r²SCAN+U predicts that K8Ni2Mo3O16 (P-1, triclinic) (remark: the magnetic order is undecided) has a net magnetic moment of 0.00 μB per atom.
PBE gives ErPdGe (Imm2, orthorhombic) a volume of 19.4 Å³ per atom.
r2SCAN predicts that YVB4 (Cmmm, orthorhombic) has a net magnetic moment of 0.00 μB per atom.
GW (G0W0 from r²SCAN) gives magnesium silicon arsenide (MgSiAs2) (P-42c, tetragonal) a computed band gap of 1.30 eV. Measurements on MgSiAs2 (I-42d) find a band gap of 1.83 eV.
HSEsol gives Rb2SnBr4Cl2 (I4/mmm, tetragonal) a computed band gap of 2.63 eV.
a test of r²SCAN+rVV10's magnetic order (no splitting calculated) predicts that WCl4 (P21/c) has a mean altermagnetic splitting in HSE06 of 0.000 eV.
r²SCAN+rVV10 gives KPbBrF2 (Cmcm, orthorhombic) a volume of 21.9 Å³ per atom.
r2SCAN gives Pa3Ni2 (R-3, rhombohedral) a density of 13.65 g/cm³, an energy above competing phases of 75 meV/atom, a cohesive energy of 5.87 eV/atom and a states at Fermi level of 1.28 per eV per atom.
r²SCAN+rVV10 gives CsAuSe3 (C2/c, monoclinic) a density of 6.04 g/cm³, an energy above competing phases of 3 meV/atom and a cohesive energy of 3.09 eV/atom.
rev-vdW-DF2 predicts that NdBiO2Br2 (P4mm) (remark: 4f levels left out) has a computed band gap of 2.17 eV.
r²SCAN+U predicts that LiAlV2O4 (P2/m, monoclinic) has a largest atomic moment of 2.18 μB.
HSE06 predicts that MgAlAsSe (P3m1, trigonal) has a net magnetic moment of 0.00 μB per atom.
HSEsol gives K4La7Cl25 (Pm) a computed band gap of 5.40 eV.
r2SCAN gives RbCu2VS4 (Ama2, orthorhombic) a formation energy of -0.99 eV per atom.
PBE predicts that GdPt8 (R-3m, rhombohedral) has a largest atomic moment of 6.91 μB, a magnetisation of 0.49 T, a size of the spin polarisation at Fermi level of 1 % and a lead of parallel spins over the best other order of 1 meV per magnetic atom.
LDA gives LaAuGe (P63mc, hexagonal) (compare: elements) a volume in LDA of 22.39 Å³ per atom and a formation energy in LDA of -0.909 eV per atom. Experimentally, it has a volume of 23.45 Å³/atom (diffraction).
r2SCAN predicts that YMn8Fe4 (Cm, monoclinic) has a computed band gap of 0.00 eV.
r2SCAN predicts that CrNi3B4 (Pm) has a bulk modulus of 281 GPa.
r²SCAN+rVV10 gives Tl2HgTe2 (I-42d, tetragonal) a formation energy of -0.23 eV per atom.
DD-RSH-CAM with spin-orbit coupling predicts that Rb2NaP (P63/mmc) has a computed band gap of 1.25 eV.
r2SCAN gives ThScSb (I4/mmm, tetragonal) a shear modulus of 34.4 GPa.
r²SCAN+U gives Mn2Pt3O8 (R-3m, rhombohedral) a volume of 12.2 Å³ per atom.
the learned potential PET-MAD, at its own relaxed structure and not DFT's predicts that ScHfTe (P4/nmm) has a volume in a learned potential, at its own relaxed structure of 22.56 Å³ per atom, a formation energy in a learned potential, at its own relaxed structures of -0.731 eV per atom and an energy above rivals in a learned potential, at its own relaxed structures of 177 meV per atom.
PBEsol predicts that MgZrN2 (I41/amd, tetragonal) has a net magnetic moment of 0.00 μB per atom.
r2SCAN predicts that MoAlB4 (Immm, orthorhombic) has a formation energy of -0.21 eV per atom.
r2SCAN gives Cs2HgF4 (I4/mmm, tetragonal) a bulk modulus of 34 GPa.
r2SCAN gives Hf5Zr4C (P-3m1, trigonal) a volume of 21.1 Å³ per atom.
HSE06 predicts that BiHgO2Cl (Pnma) has a computed band gap of 2.55 eV.
HSEsol gives KNaS (Fddd) a volume of 27.7 Å³ per atom.
r2SCAN gives Mn3Fe3Al2C (R3m, rhombohedral) a net magnetic moment of 1.68 μB per atom.
r²SCAN+U gives KCoO2 (I-42d) a largest atomic moment of 2.74 μB, a magnetisation of 0.00 T and a lead of parallel spins over the best other order of -305 meV per magnetic atom.
r2SCAN gives FeVMoO7 (R3, rhombohedral) a density of 3.00 g/cm³, an energy above competing phases of 7 meV/atom and a cohesive energy of 5.60 eV/atom.